Simulation summary

When B1 HfN is calculated with r2SCAN meta-GGA (remark: without LO-TO splitting), the top optical phonon is 500 cm-1.

We ran PET-OMat-S+D3(BJ) (machine-learned potential) on CsPt2Se3 [R-3m, No. 166] and found that its energy of formation is -0.60 eV/atom.

We ran DFT (PBE) on KI [Fm-3m] and found that its theoretical band gap is 3.85 eV. As measured, it has a band gap of 6.0 eV (rocksalt).

We ran PET-OMat-S (machine-learned potential) on Rb2CdSnIBr5 [Pmmm, No. 47] and found that its lowest optical phonon at the zone centre (negative if imaginary) is -29.24 cm⁻¹.

We ran r²SCAN+D3(BJ)-ATM on WMoS4 [P-6m2, No. 187] and found that its lowest optical phonon at the zone centre (negative if imaginary) is 26.46 cm⁻¹, its mean electronic relative permittivity is 11.10 and its long-wavelength refractive index (mean over directions) is 3.332.

We ran HSE06@PBE on WSi3O8 [C2, No. 5] and found that its theoretical band gap is 2.66 eV.

When Ge4SSe3 [Pm, No. 6] is calculated with PBE0, the theoretical band gap is 2.04 eV. Experiment gives GeS0.25Se0.75 (alloy, Pnma) a band gap of 1.27 eV (nanostructure, diffuse reflectance).

We ran r2SCAN meta-GGA on SrSc2HfO6 [Pmc21, No. 26] (remark: doubtful) and found that its hole mass (harmonic mean over directions) is 1.688 m_e.

When In3GaN3As [P3m1] (+3% shear strain between [0001] and [11-20]) is calculated with DFT (PBEsol), the lowest optical phonon at the zone centre (negative if imaginary) is 22.30 cm⁻¹.

We ran r2SCAN meta-GGA on rock-salt SnTe [Fm-3m, No. 225] and found that its volume is 32.2 Å³/atom. When it is measured, the volume is 31.11 Å³/atom (diffraction).

When MoP [P-6m2, No. 187] (pressurized to 5 GPa) is calculated with rSCAN, the theoretical band gap is 0.00 eV. In the lab, MoP (P-6m2) at ambient pressure shows a band gap of 0 eV (a metal, no gap).

When Na9Ga4 [Cmcm, No. 63] (ε_biax = +3% in the (001) plane) is calculated with r2SCAN meta-GGA, the volume is 27.3 Å³/atom.